First-principles data

BiSnCuIn (P3m1) by WC (remark: doubtful: it includes the strain energy of another functional's geometry) -> formation energy from the elements 0.06 eV atom⁻¹
sodium oxide (Pnma), +3% axial strain in the [100] direction by GGA-PBE -> computed bandgap 1.75 eV
TiSnSr2O6 (Pmm2) by MACE-MPA-0 (machine-learned potential) -> cell volume per atom 13.1 Å3/atom
ordered Zn0.5Cd0.5Ga2O4 (F-43m), (001) plane strained biaxially by -4.5% by GFN1-xTB (tight binding) -> elastic strain energy 15.40 meV per atom, mean in-plane stress σ_∥ (positive = tensile) -4.976 GPa
WMg3O6 (R-3) by WC (remark: doubtful) -> CBM effective mass 1.78 m0
BiPbPd (I4mm), (001) plane strained biaxially by +1% by LDA (VWN) (remark: doubtful: it includes the strain energy of another functional's geometry) -> elastic strain energy 6.269 meV per atom
GaBN2 (P3m1) by DFT-LDA -> computed lowest direct bandgap 3.392 eV
NiAgF4 (P21/c) by r²SCAN -> maximum local spin moment 1.680 μ_B
TiZr2SSe5 (Cm), under an applied pressure of 4 GPa by r2SCAN+D3(BJ) -> computed bandgap 0.00 eV
Ba2HfPbO6 (Cmmm), on the lattice of Sr2HfPbO6 by DFT-LDA -> CBM effective mass 0.23 m0
NbHfCN (P-6m2) by GGA-PBEsol -> electronic DOS in a window of about ±0.2 eV centered on the Fermi energy 0.382 states/eV per atom, avg. Fermi velocity v_F 6.051 10⁵ m/s
tellurium-I by PBE+D3 -> C44 41.56 GPa, polycrystalline Poisson's ratio ν (Hill average) 0.223, speed of sound (longitudinal, polycrystalline) 3.114 km/s, transverse wave speed c_T in a polycrystalline solid 1.859 km/s, Θ_D (elastic) 191.0 K; vs observed: C44 31 GPa, Poisson's ratio 0.33 (hexagonal), longitudinal speed of sound 2610 m/s, or 2.61 km/s (hexagonal, 293 K), transverse speed of sound 1.41 km/s (polycrystal, 98% dense, ultrasonic pulse-echo), Debye temperature 152 K (compiled low-temperature limit)
tetradymite-type Sb2SeTe2 (R-3m), +2.25% uniaxial strain along [11-20] by rev-vdW-DF2 -> cell volume per atom 31.0 Å3/atom; vs observed: unstrained Sb2SeTe2 (R-3m): volume 30.32 Å³/atom (302 K, diffraction)
keatite (silica) by non-SCC DFTB (tight binding) -> cell volume per atom 13.4 Å3/atom; vs observed: volume 13.34 Å³/atom (diffraction)
trigonal selenium by DFT-LDA -> computed bandgap 0.27 eV; vs observed: band gap 1.8 eV (hexagonal selenium, quoted experimental value)
KLaTi2O6 (P4/mmm), -2.4% biaxial strain in the (001) plane by PET-OMat-S+D3(BJ) (machine-learned potential) -> elastic strain energy 15.04 meV per atom, mean in-plane stress σ_∥ (positive = tensile) -8.667 GPa
B1 niobium carbide by GGA-PBEsol -> C44 178.3 GPa, polycrystalline Poisson's ratio ν (Hill average) 0.222, speed of sound (longitudinal, polycrystalline) 8.805 km/s, transverse wave speed c_T in a polycrystalline solid 5.266 km/s, Θ_D (elastic) 780.0 K; vs observed: C44 150 GPa (rock salt, single crystal), Poisson's ratio 0.22 (cubic, 293 K), Debye temperature 790 K (calorimetric, T³ term of the low-temperature heat capacity)
Pb6SSe4Te (P-6m2) by HSE03 -> computed bandgap 1.20 eV
RuNiAl2 (P4/mmm), +4.5% shear strain between [100] and [001] by GGA-PBE -> electronic DOS in a window of about ±0.2 eV centered on the Fermi energy 0.349 states/eV per atom, avg. Fermi velocity v_F 5.295 10⁵ m/s, elastic strain energy 8.527 meV per atom, shearing stress (τ) 4.724 GPa
gallium antimonide by PBE+D3 -> cell volume per atom 29.4 Å3/atom
Nb2Ru3N5 (R-3m), lattice fixed to that of Ti3Nb2N5 by r²SCAN -> electronic DOS in a window of about ±0.2 eV centered on the Fermi energy 0.401 states/eV per atom, spin polarization near E_F -24.43 %, maximum local spin moment 1.349 μ_B
ordered Zr0.5Hf0.5O2 (I-4m2), (001) biaxial strain, ε_∥ = +3%, ε_⊥ = 0 by r²SCAN (remark: doubtful) -> hole eff. mass (directional harmonic avg.) 1.984 m0
ordered Ta0.5Nb0.5VO5 (Amm2), (001) biaxial strain, ε_∥ = +3%, ε_⊥ = 0 by GGA-PBE -> average nearest-neighbor distance 1.782 angstrom, minimum first-shell coordination distance d_min of O 1.716 angstrom, longest O–X distance (X = first-shell neighbor) 2.003 angstrom
Sr2ZrTiO6 (P4mm) by WC -> computed lowest direct bandgap 2.289 eV
BaTiO3 (Amm2), +2% biaxial strain in the (001) plane by GGA-PBEsol -> longest Ba–X distance (X = first-shell neighbor) 2.889 angstrom, strain component in the direction normal to (001) -0.957 %
Al5CuNbW (P4/mmm) by SevenNet-l3i5 (machine-learned potential) (remark: without LO-TO splitting) -> highest Γ-point phonon frequency 341 1/cm
PdPtSi (F-43m) by GGA-PBEsol -> electronic DOS in a window of about ±0.2 eV centered on the Fermi energy 0.483 states/eV per atom, avg. Fermi velocity v_F 6.239 10⁵ m/s
ordered Ti0.75Zr0.25O2 (P-4m2) by TPSS (remark: doubtful) -> hole eff. mass (directional harmonic avg.) 1.187 m0
magnesium silicon nitride (P-6m2) by GGA-PBE -> cell volume per atom 10.1 Å3/atom
CuYOS (Pmm2), (001) plane strained biaxially by +2.4% by GGA-PBEsol (remark: doubtful) -> strain component in the direction normal to (001) -2.528 %
tetragonal tin monoxide by rev-vdW-DF2 (remark: without LO-TO splitting) -> highest Γ-point phonon frequency 444 1/cm
gamma-GaSe (R3m), +2% biaxial strain in the (0001) plane by PBE+D3(BJ) -> strain component in the direction normal to (0001) -1.369 %